DFT results

In experiments on LaCuS2 (P21/c) at ambient pressure, the volume is 20.86 Å³/atom (diffraction). r2SCAN+D3(BJ) predicts that LaCuS2 in P3m1, #156 (at 2 GPa) has a volume per atom of 22 Å³ per atom.
r²SCAN predicts that KBiHf2O6 in P4mm, #99 has a volume per atom of 14 Å³ per atom.
r²SCAN predicts that InGa5B2As8 in R3m, #160 has a volume per atom of 21 Å³ per atom.
r²SCAN gives SrCdSn in P6_3mc, #186 a volume per atom of 29 Å³ per atom.
PBEsol predicts that Y2GaSi2 in P4/mbm, #127 has a volume per atom of 20 Å³ per atom.
SOGGA predicts that SnPb5S2Se4 in C2/m, #12 has a volume per atom of 27 Å³ per atom.
r2SCAN+SOC predicts that Y3Au2Ga in P4/mmm (-0.75% uniaxial strain along [100]) has a volume per atom of 23 Å³ per atom.
PBEsol gives KIF2 in P6_3/mmc, #194 a volume per atom of 26 Å³ per atom.
r²SCAN gives Zn2SnTe2Se2 in P2, #3 a volume per atom of 29 Å³ per atom.
HSE06 gives BaMg4Ga2Sn in P4/mmm, #123 a volume per atom of 26 Å³ per atom.
In the lab, Pt (Fm-3m) shows a volume of 15.08 Å³/atom (diffraction). r²SCAN gives platinum in P6_3/mmc, #194 a volume per atom of 15 Å³ per atom.
PET-OMat-S (machine-learned potential) predicts that LaCuAgGe2 in I-4m2, #119 has a volume per atom of 20 Å³ per atom.
PBEsol gives SnGe9 in I-4m2, #119 a volume per atom of 24 Å³ per atom.
Measurements on HfPd3 (P63/mmc) find a volume of 15.57 Å³/atom (diffraction). HSE06 predicts that HfPd3 in Pm-3m, #221 has a volume per atom of 16 Å³ per atom.
r²SCAN predicts that Sm2Rh6BC in Fm-3m (remark: doubtful: the cell isn't fully relaxed) has a volume per atom of 15 Å³ per atom.
r²SCAN gives BeAl2Te3Se in P1 a volume per atom of 27 Å³ per atom.
Measurements on AgPb2Br5 (C2/c) at ambient pressure find a volume of 29.22 Å³/atom (diffraction). r²SCAN gives AgPb2Br5 in C2/c, #15 (at 1 GPa) a volume per atom of 29 Å³ per atom.
PBEsol gives ScAg2In4 in P4/mmm, #123 a volume per atom of 21 Å³ per atom.
N12 gives KZn2BO3Cl2 in R32 a volume per atom of 21 Å³ per atom.
r²SCAN gives Mg5ZnO6 in P4/mmm (at 6 GPa) a volume per atom of 9 Å³ per atom.
In the lab, NbSi2 (P6422) shows a volume of 14.60 Å³/atom (diffraction). SevenNet-0 (machine-learned potential) gives hexagonal niobium disilicide a volume per atom of 15 Å³ per atom.
HSE06 gives Ga4Al2N4SbP in Cm, #8 (+1.5% biaxial strain in the (100) plane) a volume per atom of 15 Å³ per atom.
PET-OMat-S (machine-learned potential) predicts that KAgF2 in P6_3/mmc, #194 (+1.5% biaxial strain in the (11-20) plane) has a volume per atom of 18 Å³ per atom.
optPBE-vdW predicts that Ca2CuZn in R3m has a volume per atom of 28 Å³ per atom.